DFT results

CsSnClI2 [Pmmm] by GGA-PBEsol -> cell volume per atom 40.6 A^3/atom
NbTaScYO8 [P2], [001] axis strained uniaxially by -1.2% by GGA-PBEsol -> cell volume per atom 11.9 A^3/atom
bcc strontium by GGA-PBEsol -> cell volume per atom 51.0 A^3/atom [experiment: Sr (Fm-3m): volume 56.32 Å³/atom (diffraction)]
Ti2CaBaO6 [P4/mmm], +1% (001) biaxial strain by GGA-PBEsol -> cell volume per atom 12.1 A^3/atom
AlHfCaSrO6 [F-43m] by GGA-PBE -> cell volume per atom 12.3 A^3/atom
GaAlP2 [R3m] by PET-OMAD-S+D3(BJ) (machine-learned potential) -> cell volume per atom 19.8 A^3/atom
RuCoNi2Si8 [R-3m], +2.4% biaxial strain in the (11-20) plane by GGA-PBE -> cell volume per atom 13.9 A^3/atom
CuAl2-type In2Cu by SevenNet-0 (machine-learned potential) -> cell volume per atom 20.4 A^3/atom
Co3Fe [Cmmm] by BLYP -> cell volume per atom 11.6 A^3/atom
SbTe3 [R3m] by AM05 -> cell volume per atom 30.8 A^3/atom
TiZrHfN3 [Imm2], -0.75% (001) biaxial strain by rev-vdW-DF2 -> cell volume per atom 11.0 A^3/atom
PdCo [R-3m] by MEAM (force field) -> cell volume per atom 13.2 A^3/atom
cubic perovskite caesium magnesium fluoride, +0.8% (001) biaxial strain by GGA-PBE -> cell volume per atom 15.7 A^3/atom
TaWS2Se2 [P3m1] by PBE+D3(BJ) -> cell volume per atom 19.3 A^3/atom
HgAgAsS3 [Cc], +0.8% (010) biaxial strain by SevenNet-0 (machine-learned potential) -> cell volume per atom 24.2 A^3/atom [experiment: unstrained HgAgAsS3 (Cc): volume 21.86 Å³/atom (diffraction)]
InSc6N7 [C2/m] by GGA-PBEsol -> cell volume per atom 11.3 A^3/atom
Zn8S5Se3 [P3m1], [1-100] axis strained uniaxially by +2% by PET-OMat-S (machine-learned potential) -> cell volume per atom 21.7 A^3/atom
Au4Li12SO11 [Amm2], [010] axis strained uniaxially by +0.75% by GGA-PBEsol -> cell volume per atom 11.1 A^3/atom
Au3Li [Pm-3m] by PET-OMat-S (machine-learned potential) -> cell volume per atom 16.7 A^3/atom [experiment: volume 15.68 Å³/atom (diffraction)]
Cd4SSe3 [Cm] by GGA-PBE -> cell volume per atom 28.9 A^3/atom
BiCuCs2Cl6 [P4/mmm] by PET-MAD-S 1.6 (machine-learned potential) -> cell volume per atom 29.9 A^3/atom
NiMgF4 [Cmmm] by GGA-PBE -> cell volume per atom 11.4 A^3/atom
GaInY2O6 [R3] by MACE-MPA-0 (machine-learned potential) -> cell volume per atom 13.2 A^3/atom
trigonal tellurium [P3121] by MACE-MPA-0 (machine-learned potential) (remark: doubtful: it relaxed to a cell whose proportions differ from the given one's by over 8%) -> cell volume per atom 32.6 A^3/atom [experiment: volume 34.00 Å³/atom (diffraction)]
Cd2STe [P3m1] by Stillinger-Weber (force field) -> cell volume per atom 29.1 A^3/atom
Ga2S2Te [I41md] by SevenNet-l3i5 (machine-learned potential) -> cell volume per atom 27.2 A^3/atom
B2 AgMg [Pm-3m], P = 12 GPa by MACE-MPA-0 (machine-learned potential) -> cell volume per atom 16.0 A^3/atom [experiment: AgMg (Pm-3m) at ambient pressure: volume 18.00 Å³/atom (diffraction)]
NbTaCSi [R3m] by GGA-PBE -> cell volume per atom 14.2 A^3/atom
TiSiC2 [P3m1] by MACE-MPA-0+D3(BJ) (machine-learned potential) -> cell volume per atom 11.5 A^3/atom
Ni3CoGeSi3 [Pm] by GGA-PBEsol -> cell volume per atom 12.0 A^3/atom
Ge3Si [C2/m], [001] axis strained uniaxially by +1% by r²SCAN -> cell volume per atom 22.2 A^3/atom
Re2VAl [F-43m] by DFT-LDA -> cell volume per atom 13.8 A^3/atom